DFT results

TlBr₂I [#194] was studied in MACE-MPA-0 (machine-learned potential) (remark: doubtful: it relaxed to a cell whose proportions differ from the given one's by over 8%), where its atomic volume equals 53.2 Å^3/atom. Within r2SCAN, Zr₂PtPd intermetallic [#65] is found to have an average DOS within approximately ±0.2 eV of the Fermi level of 1.011 states/eV per atom, a mean Fermi speed of 4.486 10⁵ m/s, an isotropically averaged Drude plasma energy of 6.271 eV and a ρ × λ (directional average) of 7.115 10⁻¹⁶ Ω m². Within r2SCAN, the potassium phosphide KP₃ [#140] (on the lattice of RbP3) is found to have an εs of 9.5. Within HSE06, the magnesium cadmium zinc sulfide MgCdZn₂S₄ [#121] is found to have a calculated energy gap of 3.21 eV. the mercury indium aluminum iodide Hg₂InAlI₄ [#1] (+0.75% biaxial strain in the (001) plane) was studied in PBEsol, where its atomic volume equals 37.1 Å^3/atom. Ti₄ZnPd intermetallic [#65] was studied in PET-OMat-S (machine-learned potential), where its G_Hill equals 42.70 GPa, its polycrystalline Young's modulus (Hill) equals 114.0 GPa, its ν_VRH equals 0.335, its speed of sound (longitudinal, polycrystalline) equals 5.292 km s⁻¹, its shear sound speed (polycrystalline) equals 2.635 km s⁻¹ and its Debye characteristic temperature from elastic data equals 346.9 K. Within OFR2, LuBr₂I [#63] is found to have a calculated smallest direct gap of 2.718 eV. Within vdW-DF-cx, the silver selenide Ag₂Se [#164] (remark: doubtful: it relaxed to a cell whose proportions differ from the given one's by over 8%) is found to have an average DOS within approximately ±0.2 eV of the Fermi level of 0.307 states/eV per atom and a mean Fermi speed of 3.272 10⁵ m/s. GeSbO₂I [#107] was studied in r2SCAN, where its formation energy equals -1.03 eV atom⁻¹. MgScZr2N [P4/mmm] was studied in LDA, where its calculated energy gap equals 0.00 eV. In experiments on unstrained NbAs (I41md), the band gap is 0 eV (metallic, no gap). the niobium arsenide NbAs [#109] (+3.6% shear strain between [100] and [001]) was studied in HSE06, where its calculated energy gap equals 0.00 eV. TiPtCu₂ intermetallic [#123] (on the lattice of HfPtCu2) was studied in OFR2, where its net magnetic moment μ equals 0.27 Bohr magnetons per atom. Rb2HfCl4Br2 [I4/mmm] was studied in r2SCAN (remark: doubtful), where its electron effective mass equals 1.56 m0. Within r2SCAN, the cesium potassium arsenide CsK₂As [#225] (remark: without LO-TO splitting) is found to have a highest optical phonon frequency at Γ of 118 cm⁻¹. Within r2SCAN, Cs₂Sn₂Cl₅I [#38] is found to have an atomic volume of 37.7 Å^3/atom. YIrAl₂ intermetallic [#63] was studied in PET-OMat-S (machine-learned potential), where its lowest zone-center optical phonon frequency (negative if imaginary) equals 90.03 cm⁻¹.